{"formula": "CsSrH2F", "sg": "P4/mmm, #123", "case": "at 1.5 GPa", "xc": "DFT (r2SCAN)", "lattice constant a [Å]": 4.740, "length of lattice vector c [Å]": 4.726, "ρ [g cm⁻³]": 3.778, "⟨dNN⟩ [Å]": 2.562, "shortest H nearest-neighbour distance [Å]": 2.370, "d_max from H to its first coordination shell [Å]": 2.370}
{"formula": "TiFe2Co2Au", "sg": "Imm2, #44", "case": "ε_biax = +2% in the (001) plane", "xc": "DFT (r2SCAN)", "remark": "doubtful", "lattice constant a [Å]": 4.908, "b [Å]": 4.919, "length of lattice vector c [Å]": 6.630, "ρ [g cm⁻³]": 9.842, "⟨dNN⟩ [Å]": 2.509, "shortest Fe nearest-neighbour distance [Å]": 2.391}
{"formula": "Sr2SnO4", "sg": "P2_1/m, #11", "case": "at 4 GPa", "xc": "DFT (r2SCAN)", "lattice constant a [Å]": 6.039, "b [Å]": 5.920, "length of lattice vector c [Å]": 6.889, "ρ [g cm⁻³]": 5.124, "⟨dNN⟩ [Å]": 2.077}
{"formula": "ScInW2O8", "sg": "P-3m1, #164", "case": "at 8 GPa", "xc": "DFT (r2SCAN)", "lattice constant a [Å]": 5.689, "length of lattice vector c [Å]": 6.686, "ρ [g cm⁻³]": 5.808, "⟨dNN⟩ [Å]": 1.859, "shortest O nearest-neighbour distance [Å]": 1.743, "d_max from O to its first coordination shell [Å]": 1.774}
{"formula": "LaAuSO2", "sg": "P2_1, #4", "xc": "hybrid DFT (HSE06)", "lattice constant a [Å]": 4.047, "b [Å]": 6.845, "length of lattice vector c [Å]": 7.530, "ρ [g cm⁻³]": 6.494, "⟨dNN⟩ [Å]": 2.133, "β (conventional cell) [deg]": 101.3}
{"formula": "TiFe2Si", "sg": "Fm-3m, #225", "measured": "TiFe2Si (Fm-3m): a = 5.72 Å (film, X-ray diffraction)", "xc": "DFT (r2SCAN)", "lattice constant a [Å]": 5.645, "ρ [g cm⁻³]": 6.930, "⟨dNN⟩ [Å]": 2.444}
{"formula": "AgZn2GaS4", "sg": "I-42m, #121", "xc": "DFT (r2SCAN)", "lattice constant a [Å]": 5.553, "length of lattice vector c [Å]": 10.64, "ρ [g cm⁻³]": 4.420, "⟨dNN⟩ [Å]": 2.328, "mean bond length at the Zn site for 4-fold coordination [Å]": 2.348}
{"formula": "Ta3Cu2Al3", "sg": "P3m1", "xc": "DFT (r2SCAN)", "lattice constant a [Å]": 4.374, "length of lattice vector c [Å]": 7.931, "ρ [g cm⁻³]": 9.489, "⟨dNN⟩ [Å]": 2.559}
{"formula": "RuCo3Ni2", "sg": "P3m1, #156", "xc": "DFT (r2SCAN)", "lattice constant a [Å]": 2.537, "length of lattice vector c [Å]": 12.18, "ρ [g cm⁻³]": 9.668, "⟨dNN⟩ [Å]": 2.462}
{"formula": "Ba3SrTaNbO9", "sg": "P3m1, #156", "xc": "hybrid DFT (HSE06)", "lattice constant a [Å]": 5.938, "length of lattice vector c [Å]": 7.659, "ρ [g cm⁻³]": 6.513, "⟨dNN⟩ [Å]": 2.161}
{"formula": "Zn6S2TeSe3", "sg": "P1, #1", "case": "uniaxial [001] strain of -1.5%", "xc": "DFT (r2SCAN)", "lattice constant a [Å]": 6.936, "b [Å]": 6.923, "length of lattice vector c [Å]": 6.813, "ρ [g cm⁻³]": 5.080, "⟨dNN⟩ [Å]": 2.388, "shortest Te nearest-neighbour distance [Å]": 2.591}
{"formula": "hexagonal CdSe", "measured": "a = 4.309, c = 7.021 Å (hexagonal), density = 5.74 g/cm³ (300 K)", "xc": "DFT (r2SCAN)", "lattice constant a [Å]": 4.340, "length of lattice vector c [Å]": 7.079, "ρ [g cm⁻³]": 5.505, "⟨dNN⟩ [Å]": 2.655, "mean bond length at the Se site for 4-fold coordination [Å]": 2.657}
{"formula": "Ti4GaSn", "sg": "P-6m2, #187", "xc": "DFT (r2SCAN)", "lattice constant a [Å]": 4.622, "length of lattice vector c [Å]": 5.552, "ρ [g cm⁻³]": 6.141, "⟨dNN⟩ [Å]": 2.690}
{"formula": "HgMgSe2", "sg": "Pmc2_1, #26", "case": "ε_biax = +2.4% in the (001) plane", "xc": "hybrid DFT (HSE06)", "lattice constant a [Å]": 4.412, "b [Å]": 7.567, "length of lattice vector c [Å]": 6.867, "ρ [g cm⁻³]": 5.546, "⟨dNN⟩ [Å]": 2.621, "shortest Hg nearest-neighbour distance [Å]": 2.686}
{"formula": "Ba2TaS2Se2", "sg": "I4/mmm", "xc": "DFT (r2SCAN)", "lattice constant a [Å]": 4.818, "length of lattice vector c [Å]": 16.46, "ρ [g cm⁻³]": 5.891, "⟨dNN⟩ [Å]": 2.727}
{"formula": "LaTaO4", "sg": "Cmc2_1, #36", "case": "ε_biax = -3.6% in the (010) plane", "measured": "LaTaO4 (Cmc21): a = 3.935, b = 14.757, c = 5.633 Å (diffraction, on the paper's own axes)", "xc": "DFT (r2SCAN)", "lattice constant a [Å]": 3.810, "b [Å]": 15.33, "length of lattice vector c [Å]": 5.445, "ρ [g cm⁻³]": 8.018, "⟨dNN⟩ [Å]": 2.012, "shortest O nearest-neighbour distance [Å]": 1.895}
{"formula": "InGaBP3", "sg": "P3m1, #156", "case": "uniaxial [0001] strain of -2%", "xc": "DFT-PBEsol", "lattice constant a [Å]": 3.746, "length of lattice vector c [Å]": 9.182, "ρ [g cm⁻³]": 4.291, "⟨dNN⟩ [Å]": 2.188, "shortest B nearest-neighbour distance [Å]": 1.924, "d_max from B to its first coordination shell [Å]": 1.924}
{"formula": "Sc2InAlN4", "sg": "C2/m, #12", "case": "uniaxial [100] strain of -0.8%", "xc": "DFT (r2SCAN)", "lattice constant a [Å]": 10.22, "b [Å]": 3.163, "length of lattice vector c [Å]": 5.504, "ρ [g cm⁻³]": 5.458, "⟨dNN⟩ [Å]": 2.164, "shortest Sc nearest-neighbour distance [Å]": 2.172}
{"formula": "TiWPtAl3", "sg": "Amm2, #38", "xc": "DFT (r2SCAN)", "lattice constant a [Å]": 4.194, "b [Å]": 3.641, "length of lattice vector c [Å]": 11.82, "ρ [g cm⁻³]": 9.342, "⟨dNN⟩ [Å]": 2.631}
{"formula": "Mg3ZnO4", "sg": "Pmmm, #47", "xc": "DFT (r2SCAN)", "lattice constant a [Å]": 2.985, "b [Å]": 4.213, "length of lattice vector c [Å]": 5.963, "ρ [g cm⁻³]": 4.479, "⟨dNN⟩ [Å]": 2.098}
{"formula": "Cd3Hg2Te5", "sg": "I-4m2", "xc": "DFT (r2SCAN)", "lattice constant a [Å]": 4.652, "length of lattice vector c [Å]": 32.69, "ρ [g cm⁻³]": 6.463, "⟨dNN⟩ [Å]": 2.841}
{"formula": "LaNiAl4Ge2", "sg": "R-3m, #166", "xc": "DFT (r2SCAN)", "lattice constant a [Å]": 4.123, "length of lattice vector c [Å]": 31.77, "ρ [g cm⁻³]": 4.801, "⟨dNN⟩ [Å]": 2.539, "shortest Ge nearest-neighbour distance [Å]": 2.572, "d_max from Ge to its first coordination shell [Å]": 3.068}
{"formula": "ScGaAl2N4", "sg": "Cmmm, #65", "xc": "DFT (r2SCAN)", "lattice constant a [Å]": 5.957, "b [Å]": 8.424, "length of lattice vector c [Å]": 3.002, "ρ [g cm⁻³]": 4.953, "⟨dNN⟩ [Å]": 2.088, "shortest Ga nearest-neighbour distance [Å]": 2.061}
{"formula": "Mg3GeN", "sg": "Pm-3m, #221", "xc": "DFT (r2SCAN)", "lattice constant a [Å]": 4.237, "ρ [g cm⁻³]": 3.483, "⟨dNN⟩ [Å]": 2.294}
{"formula": "ilmenite CdSnO3", "case": "uniaxial [11-20] strain of -1.5%", "measured": "unstrained CdSnO3 (R-3): a = 5.453, c = 14.96 Å; unstrained CdSnO3 (perovskite type, Pnma): density = 7.615 g/cm³ (X-ray cell volume)", "xc": "DFT (r2SCAN)", "lattice constant a [Å]": 5.483, "length of lattice vector c [Å]": 15.09, "ρ [g cm⁻³]": 7.156, "⟨dNN⟩ [Å]": 2.081, "shortest Sn nearest-neighbour distance [Å]": 2.041, "d_max from Sn to its first coordination shell [Å]": 2.118}
{"formula": "B19 WIr", "sg": "Pmma", "measured": "a = 4.452, b = 2.76, c = 4.811 Å (diffraction, on the paper's own axes)", "xc": "DFT (r2SCAN)", "lattice constant a [Å]": 4.457, "b [Å]": 2.766, "length of lattice vector c [Å]": 4.826, "ρ [g cm⁻³]": 20.99, "⟨dNN⟩ [Å]": 2.721, "shortest W nearest-neighbour distance [Å]": 2.721}
{"formula": "Sc3Al2N5", "sg": "Immm, #71", "xc": "DFT-PBEsol", "lattice constant a [Å]": 3.033, "b [Å]": 4.383, "length of lattice vector c [Å]": 15.14, "ρ [g cm⁻³]": 4.270, "⟨dNN⟩ [Å]": 2.105}
{"formula": "WP2", "sg": "C2/m", "case": "-1.5% uniaxial strain along [100]", "measured": "WP2 (alpha, monoclinic OsGe2-type, C2/m): a = 8.49, b = 3.162, c = 7.456 Å (single crystal, single-crystal X-ray diffraction, on the paper's own axes); unstrained WP2 (α, C2/m): density = 9.3 g/cm³", "xc": "DFT (r2SCAN)", "lattice constant a [Å]": 8.355, "b [Å]": 3.194, "length of lattice vector c [Å]": 7.485, "ρ [g cm⁻³]": 9.336, "⟨dNN⟩ [Å]": 2.375, "shortest P nearest-neighbour distance [Å]": 2.173}
{"formula": "SrPbSSe", "sg": "P4/mmm, #123", "xc": "hybrid DFT (HSE06)", "lattice constant a [Å]": 4.333, "length of lattice vector c [Å]": 6.093, "ρ [g cm⁻³]": 5.891, "⟨dNN⟩ [Å]": 3.046}
{"formula": "TiSnS2Se2", "sg": "Pm, #6", "xc": "r2SCAN+D3(BJ)", "lattice constant a [Å]": 5.989, "b [Å]": 3.592, "length of lattice vector c [Å]": 6.407, "ρ [g cm⁻³]": 4.682, "⟨dNN⟩ [Å]": 2.512, "β (conventional cell) [deg]": 90.56}
{"formula": "Zn2SSe", "sg": "I4_1/amd, #141", "case": "at 2 GPa", "xc": "DFT (r2SCAN)", "lattice constant a [Å]": 5.157, "length of lattice vector c [Å]": 10.31, "ρ [g cm⁻³]": 5.859, "⟨dNN⟩ [Å]": 2.503, "mean bond length between the Zn site and its 6 nearest neighbours [Å]": 2.579}
{"formula": "Ga5Al3TeSe7", "sg": "P3m1, #156", "case": "ε_biax = -1.5% in the (0001) plane", "xc": "r2SCAN+D3(BJ)", "lattice constant a [Å]": 3.735, "length of lattice vector c [Å]": 32.90, "ρ [g cm⁻³]": 4.638, "⟨dNN⟩ [Å]": 2.450, "shortest Se nearest-neighbour distance [Å]": 2.438, "d_max from Se to its first coordination shell [Å]": 2.450}